Simulation summary

[HSE06+BSE] SrB₂O₄ (Cccm, orthorhombic), in the CaB₂O₄ lattice: binding energy of the lowest direct exciton = 0.837 eV, energy of the lowest bright exciton = 6.815 eV, onset of strong absorption (10 per μm) = 6.727 eV, reflectance at 589 nm = 7.611 %, refractive index at 589 nm = 1.762; vs expt.: unstrained SrB2O4 (Pbcn): refractive index = 1.65 (powder, at 589 nm, middle principal value, grain immersion)
[DFT (PBEsol)] V₃Ta₅ (P4/mmm, tetragonal), (001) biaxial strain, ε = +2% (remark: doubtful): energy relative to the unstrained cell = 10.60 meV/atom